Simulation summary

[PBEsol] chalcopyrite MgSnAs2 (space group I-42d), (110) surface, 6.5 Å film: ionization energy = 5.1 eV
[PBE+D3(BJ)] 4H-SnS2, atomically thin sheet, thickness of 2 layers: ionization energy = 6.7 eV; vs lab value: SnS2 (P-3m1): ionisation energy 6.54 eV
[PBE+D3(BJ)] PtS2 (space group P-3m1), sheet, 1 layer: electron affinity = 4.5 eV
[r2SCAN] HfTe2 (space group P-3m1): density of states within about 0.2 eV of the Fermi level = 0.223 states/eV per atom, mean Fermi velocity = 4.715 10⁵ m/s
[PBE] CdZnNbVO7 (space group P1), Bi substituting for Cd, 1 in 4: net spin moment of the cell = 1 μB, largest spin moment on one atom = 0.279 μB
[WC] Pt2Mo-type VNi2, (0 0 1) surface, 15.0-Å-thick slab (remark: doubtful: it includes the strain energy of another functional's geometry): surface energy = 3.0 J/m2
[MACE-MPA-0 (machine-learned potential)] CrMo3 (space group Fm-3m): volume = 15 Å³/atom
[PBE] TiSi, slab cut parallel to the (100) plane, roughly 7 angstroms thick: theoretical band gap = 0.0 eV
[PBEsol] WCrGe2Si2 (space group Amm2) (remark: doubtful): density of states within about 0.2 eV of the Fermi level = 0.180 states/eV per atom
[PBEsol+D3(BJ)] NaBiF4 (space group R-3m), (11-20) surface, 8.2 Å film: electron affinity = 2.4 eV
[PBE+D3(BJ)] In3GaSe3S (space group P3m1), P substituting for Se (PSe) (site 2 of 3), substituted fraction x = 1/12 (remark: doubtful: the moment doesn't fit the electron count, so bands are partly filled on this k-mesh): net spin moment of the cell = 0.555 μB, largest spin moment on one atom = 0.066 μB
[revPBE+D3(BJ)] ordered Mg0.2Zn0.8O (space group I-4m2): theoretical widest gap near the Fermi level = 1.347 eV, theoretical gap between filled and empty levels = 1.347 eV; vs lab value: Mg0.2Zn0.8O (alloy, wurtzite, P63mc): optical gap 3.75 eV (film, 300 K, nominal composition, Mg fraction 0.1725 by EDX, Tauc plot of absorption)
[PBE+D3(BJ)] tetragonal FeTe (space group P4/nmm), atomically thin sheet, 1 ML: mean distance to the nearest neighbour = 2.546 Å, height between the outermost atoms = 3.702 Å, lattice constant a = 3.567 Å
[PBE+D3(BJ)] GaAlO3 (space group P1), neutral Al-on-Ga antisite (6-fold site), 30-atom cell, from the pure elements (remark: doubtful: it includes the strain energy of another functional's geometry): defect formation energy = -3.0 eV
[HSE06@PBE] lime (CaO): theoretical smallest direct gap = 5.993 eV; vs lab value: smallest direct gap 7.08 eV (assigned to Γ though others put the least direct gap at X, at an unstated temperature)
[r2SCAN] α-Sn, (1 1 1) surface, H-passivated thin film, t = 3.8 Å: electron affinity = 4.2 eV
[LDA] ordered Ta0.25Nb0.75 (space group Fm-3m), (1 1 0) surface, 11.6-Å-thick slab: work function = 4.8 eV
[PBEsol] B1 NbC, (0 0 1) surface, 6.7-Å-thick slab: work function = 3.6 eV; vs lab value: NbC (Fm-3m): work function 4.02 eV (298 K)
[optB88-vdW] ordered Sc0.6Al0.4N (space group I4/mmm), (1 1 0) surface, 6.5-Å-thick slab: ionization energy = 3.7 eV
[PBE] ordered PdGe0.5Si0.5 (space group Pmn2_1), (1 0 0) surface, 3.4-Å-thick slab: density of states within about 0.2 eV of the Fermi level = 0.411 states/eV per atom
[r2SCAN+SOC] Hf2ZrC3 (space group P-3m1), (10-10) surface, 8.5-Å-thick slab: density of states within about 0.2 eV of the Fermi level = 0.603 states/eV per atom
[PBEsol] GaAlPSb (space group R3m): mean electron mass = 0.30 m_e
[PBEsol] Bi2AlFeO6 (space group R3), Sc substituting for Fe (ScFe), substituted fraction x = 1/4 (remark: not the ground state): net spin moment of the cell = 15 μB, largest spin moment on one atom = 3.944 μB
[PBEsol] In3PAsSb (space group Cm): volume = 29 Å³/atom